Calculated properties

crystal, space group, case, theory, result, measured
AuCu₅Sn₆, C2/m, -3% (010) biaxial strain, DFT-PBE, lattice constant a 12.28 Å; lattice constant b 4.359 Å; lattice constant c 8.767 Å; density 8.687 g/cm³; mean distance to the nearest neighbour 2.591 Å; shortest distance from Cu to its first shell of neighbours 2.450 Å, -
HfWC, P3m1, -, DFT-PBEsol, lattice constant a 3.093 Å; lattice constant c 4.989 Å; density 15.04 g/cm³; mean distance to the nearest neighbour 2.171 Å, -
PtNiAl₂, P2₁, +0.8% (010) biaxial strain, DFT-PBEsol, lattice constant a 4.764 Å; lattice constant b 4.731 Å; lattice constant c 4.769 Å; density 9.508 g/cm³; mean distance to the nearest neighbour 2.466 Å; shortest distance from Pt to its first shell of neighbours 2.495 Å, -
Pt₆CoNiSi₈, Cm, -, DFT-PBEsol, lattice constant a 11.75 Å; lattice constant b 7.070 Å; lattice constant c 5.430 Å; density 11.14 g/cm³; mean distance to the nearest neighbour 2.353 Å; β of the conventional cell 90.22 °, -
GaAlNAs, P3m1, +2% biaxial strain in the (0001) plane, DFT-PBEsol, lattice constant a 3.632 Å; lattice constant c 5.924 Å; density 4.554 g/cm³; mean distance to the nearest neighbour 2.071 Å; shortest distance from Ga to its first shell of neighbours 2.159 Å; longest distance from Ga to its first shell of neighbours 2.159 Å, -
Fe4Co5Pt, Cmmm, -, DFT-PBEsol, lattice constant a 2.797 Å; lattice constant b 4.120 Å; lattice constant c 19.93 Å; density 10.31 g/cm³; mean distance to the nearest neighbour 2.394 Å; shortest distance from Fe to its first shell of neighbours 2.366 Å, -
CaAgP, P6̄2m, -, DFT-PBE, lattice constant a 7.067 Å; lattice constant c 4.201 Å; density 4.904 g/cm³; mean distance to the nearest neighbour 2.768 Å; shortest distance from P to its first shell of neighbours 2.687 Å; longest distance from P to its first shell of neighbours 2.995 Å, "a = 7.045, c = 4.174 Å (powder, Guinier X-ray diffraction)"
In₂GaAlN₄, P3m1, -, DFT-PBEsol, lattice constant a 3.332 Å; lattice constant c 21.89 Å; density 6.034 g/cm³; mean distance to the nearest neighbour 1.981 Å; shortest distance from Ga to its first shell of neighbours 1.922 Å; longest distance from Ga to its first shell of neighbours 2.016 Å, -
Al3PAs2, P3m1, -3% uniaxial strain along [11-20], DFT-PBE, lattice constant a 4.001 Å; lattice constant c 19.70 Å; density 3.249 g/cm³; mean distance to the nearest neighbour 2.418 Å; shortest distance from Al to its first shell of neighbours 2.388 Å; longest distance from Al to its first shell of neighbours 2.478 Å, -
ZrBr₄, P2/c, +1.5% (001) biaxial strain, r2SCAN+D3(BJ), lattice constant a 6.802 Å; lattice constant b 7.920 Å; lattice constant c 6.550 Å; density 4.103 g/cm³; mean distance to the nearest neighbour 2.550 Å; shortest distance from Br to its first shell of neighbours 2.480 Å, unstrained ZrBr4 (Pa-3): density = 3.98 g/cm³
Si₄Ge₃C, P4̄3m, -, DFT-PBE, lattice constant a 5.284 Å; density 3.851 g/cm³; mean distance to the nearest neighbour 2.164 Å; shortest distance from Si to its first shell of neighbours 2.031 Å; longest distance from Si to its first shell of neighbours 2.031 Å, -
WMoSi4, P2, +3% biaxial strain in the (001) plane, DFT-PBEsol, lattice constant a 4.709 Å; lattice constant b 8.160 Å; lattice constant c 6.468 Å; density 7.859 g/cm³; mean distance to the nearest neighbour 2.540 Å; shortest distance from Si to its first shell of neighbours 2.531 Å, -
Pd₃Rh₃SbBi₅, Cm, +2.4% axial strain in the [010] direction, DFT-PBE, lattice constant a 13.45 Å; lattice constant b 4.349 Å; lattice constant c 9.161 Å; density 11.17 g/cm³; mean distance to the nearest neighbour 2.775 Å; shortest distance from Rh to its first shell of neighbours 2.724 Å, -
PbSnO₂, R3m, -, DFT-PBE, lattice constant a 3.798 Å; lattice constant c 18.26 Å; density 7.818 g/cm³; mean distance to the nearest neighbour 2.227 Å; shortest distance from Pb to its first shell of neighbours 2.432 Å; longest distance from Pb to its first shell of neighbours 2.432 Å, -
Ag₅CuSn₂, Pmm2, -0.75% axial strain in the [100] direction, DFT-PBEsol, lattice constant a 4.677 Å; lattice constant b 5.833 Å; lattice constant c 5.116 Å; density 9.997 g/cm³; mean distance to the nearest neighbour 2.865 Å; shortest distance from Ag to its first shell of neighbours 2.839 Å, -
BaAl₂B₂O₇, R32, -, DFT-r2SCAN, lattice constant a 5.027 Å; lattice constant c 24.47 Å; density 3.022 g/cm³; mean distance to the nearest neighbour 1.564 Å, "a = 5.001, c = 24.378 Å"
Al4PAs2Sb, Pmm2, -, DFT-PBEsol, lattice constant a 4.067 Å; lattice constant b 4.069 Å; lattice constant c 11.47 Å; density 3.590 g/cm³; mean distance to the nearest neighbour 2.466 Å; shortest distance from Al to its first shell of neighbours 2.412 Å, -
hexagonal BaCl₂, -, -1% axial strain in the [112̄0] direction, DFT-PBEsol, lattice constant a 7.982 Å; lattice constant c 4.596 Å; density 4.120 g/cm³; mean distance to the nearest neighbour 3.098 Å; shortest distance from Ba to its first shell of neighbours 3.002 Å; longest distance from Ba to its first shell of neighbours 3.337 Å, "unstrained BaCl2 (Pnma): density = 3.9 g/cm³ (298 K); unstrained BaCl2 (hexagonal, P-62m): a = 8.113, c = 4.675 Å"
TiTaAl6, P4/mmm, -1% biaxial strain in the (001) plane, DFT-PBE, lattice constant a 3.811 Å; lattice constant c 8.657 Å; density 5.162 g/cm³; mean distance to the nearest neighbour 2.694 Å; shortest distance from Al to its first shell of neighbours 2.694 Å; longest distance from Al to its first shell of neighbours 2.892 Å, -
Sn₂SSe, R3̄m, -3% (101̄0) biaxial strain, DFT-PBE, lattice constant a 4.272 Å; lattice constant c 20.00 Å; density 5.666 g/cm³; mean distance to the nearest neighbour 2.913 Å; shortest distance from Se to its first shell of neighbours 2.982 Å; longest distance from Se to its first shell of neighbours 3.003 Å, -
Li₄ZrTiSi₂O₁₀, P4mm, +1.2% (001) biaxial strain, DFT-PBEsol, lattice constant a 6.669 Å; lattice constant c 4.282 Å; density 3.339 g/cm³; mean distance to the nearest neighbour 1.773 Å; shortest distance from Ti to its first shell of neighbours 1.706 Å; longest distance from Ti to its first shell of neighbours 1.706 Å, -
Ag₂Ti₈CrO₁₉, C2/m, -, PBE+U, lattice constant a 12.28 Å; lattice constant b 3.795 Å; lattice constant c 16.01 Å; β of the conventional cell 103.7 °, -
VRh₃O₆, Cmmm, -, PBE+U, lattice constant a 6.969 Å; lattice constant b 9.915 Å; lattice constant c 3.194 Å, -
CuPt-ordered GaAlAs₂, -, -, DFT-PBEsol, lattice constant a 4.023 Å; lattice constant c 19.70 Å; density 4.450 g/cm³; mean distance to the nearest neighbour 2.461 Å; shortest distance from As to its first shell of neighbours 2.459 Å; longest distance from As to its first shell of neighbours 2.467 Å, -
Sn₃Si₃C₄Ge₂, P3m1, +1% axial strain in the [11̄00] direction, rev-vdW-DF2, lattice constant a 3.375 Å; lattice constant c 20.71 Å; density 5.186 g/cm³; mean distance to the nearest neighbour 2.086 Å; shortest distance from C to its first shell of neighbours 1.795 Å; longest distance from C to its first shell of neighbours 2.102 Å, -
CsCdClI2, Pmmm, -, DFT-PBE, lattice constant a 4.487 Å; lattice constant b 5.273 Å; lattice constant c 8.258 Å; density 4.543 g/cm³; mean distance to the nearest neighbour 3.083 Å; shortest distance from Cs to its first shell of neighbours 4.023 Å, -
TiTaSi₄, Amm2, +1.5% (001) biaxial strain, DFT-PBEsol, lattice constant a 3.629 Å; lattice constant b 3.581 Å; lattice constant c 13.36 Å; density 6.523 g/cm³; mean distance to the nearest neighbour 2.530 Å; shortest distance from Si to its first shell of neighbours 2.425 Å, -
Al₄TeSe₂S, P3m1, +0.8% axial strain in the [11̄00] direction, PBE+D3(BJ), lattice constant a 3.791 Å; lattice constant c 16.32 Å; density 3.496 g/cm³; mean distance to the nearest neighbour 2.472 Å; shortest distance from Te to its first shell of neighbours 2.606 Å; longest distance from Te to its first shell of neighbours 2.609 Å, -
CdMnSSe, Cm, -1% (001) biaxial strain, DFT-PBEsol, lattice constant a 14.98 Å; lattice constant b 4.081 Å; lattice constant c 7.185 Å; density 4.747 g/cm³; mean distance to the nearest neighbour 2.454 Å; shortest distance from S to its first shell of neighbours 2.370 Å, -
W4SeTe7, Pm, +1.5% biaxial strain in the (001) plane, r2SCAN+D3(BJ), lattice constant a 6.299 Å; lattice constant b 3.525 Å; lattice constant c 13.93 Å; density 9.172 g/cm³; mean distance to the nearest neighbour 2.725 Å; shortest distance from W to its first shell of neighbours 2.646 Å, -
BaAg2TiSe4, I222, -2% biaxial strain in the (001) plane, DFT-PBEsol, lattice constant a 6.482 Å; lattice constant b 7.338 Å; lattice constant c 8.583 Å; density 5.831 g/cm³; mean distance to the nearest neighbour 2.541 Å; shortest distance from Se to its first shell of neighbours 2.394 Å, -
Ge₃C, R3m, under 4 GPa pressure, DFT-PBE, lattice constant a 3.601 Å; lattice constant c 18.20 Å; density 5.604 g/cm³; mean distance to the nearest neighbour 2.119 Å; shortest distance from C to its first shell of neighbours 1.991 Å; longest distance from C to its first shell of neighbours 2.157 Å, -